Computed values

| compound | symmetry | system | theory | result | experimental value |
|---|---|---|---|---|---|
| NaYS2 | R-3m | - | HSE06 | calculated E_g 3.3 eV | NaYS2 (R-3m): optical gap = 4.01 eV (at room temperature, from photoluminescence excitation spectra, on an Eu-doped single crystal) |
| Rh2FeAl intermetallic | P4/mmm, #123 | - | r2SCAN | heat of formation -0.7 eV per atom | - |
| Nb2V3Ge | R-3m | (02-21) surface | PBEsol | electron work function 4.2 eV | - |
| lutetium nickel hydride (LuNi3H) | Pm-3m, #221 | - | r2SCAN | net magnetic moment μ 0.0 μ_B/atom | - |
| titanium iridium oxide (Ti2IrO6) | P2_1/c, #14 | - | SCAN | mean atomic volume 10 Å³/atom | - |
| marcasite FeTe2 | Pnnm, #58 | (110) surface plane, spin polarization neglected | r2SCAN | surface energy σ 1.0 J/m² | - |
| calcium niobium oxide (CaNbO3) | Pnma, #62 | double counting: following, bands: pbesol, kelvin: 600 | PBEsol+DMFT at 600 K | smaller of the magnetic-ion shares of the valence and conduction band edge states in DMFT, taken as 0 when no gap exists or a wide band sets it 0.00 % | - |
| Cu2Sb-type MnAlGe | P4/nmm, #129 | - | r2SCAN | mean atomic volume 15 Å³/atom | volume = 15.15 Å³/atom (diffraction) |
| francium cesium platinum antimonide (FrCsPtSb2) | Cmcm, #63 | - | G0W0 with spin-orbit coupling | calculated E_g 1.4 eV | - |
| orthorhombic BaPbO3 | - | - | derived from r2SCAN and from AFQMC on cohesion (with the RPA's size correction) | volumetric cohesive energy from auxiliary-field quantum Monte Carlo 0.298 eV/Å³ | - |
| copper tin tantalum telluride (Cu2SnTaTe5) | P2/c, #13 | - | r2SCAN+rVV10 | mean atomic volume 29 Å³/atom | - |
| GeV2S5 | C222, #21 | - | r2SCAN+rVV10 | maximum local moment m_max 1.59 μ_B; magnetic polarization J 0.00 T | - |